Simulation summary

When MgZn2O3 in P63mc (+2% biaxial strain in the (10-10) plane) is calculated with CHGNet 0.3.0 (machine-learned potential), the mean atomic volume is 12.6 Å3/atom.

We ran B3LYP on MgS in P63mc (-1% biaxial strain in the (0001) plane) and found that its calculated band-gap energy is 5.07 eV.

When ordered Hf0.25Zr0.75O2 in Pmmm (at 3 GPa) is calculated with PBE0, the calculated band-gap energy is 5.79 eV.

We ran PET-MAD-S 1.6+D3(BJ) (machine-learned potential) on SnZnO2 in Pmm2 and found that its mean atomic volume is 16.3 Å3/atom.

We ran MACE-MPA-0 (machine-learned potential) on TiSi3O8 in Pmm2 and found that its mean atomic volume is 8.7 Å3/atom.

We ran LAK on wolframite-type TaScO4 in P2/c (remark: doubtful: it includes the strain energy of another functional's geometry) and found that its formation energy from the elements is -3.58 eV per atom.

When zinc-blende GaSb (+2.4% biaxial strain in the (110) plane, other dimensions held) is calculated with PBE+D4 (remark: doubtful: the pseudopotential, basis or grid may have caused an error; without LO-TO splitting), the highest optical phonon frequency at Γ is 217 cm⁻¹. As measured, unstrained GaSb (zinc blende, F-43m) has a highest zone-centre phonon of 225.6 cm⁻¹ (Raman scattering).

We ran PBE on Sc2MgCdGa2O8 in Pm (remark: doubtful) and found that its harmonic average of the effective mass of holes over crystal directions is 1.813 m_0.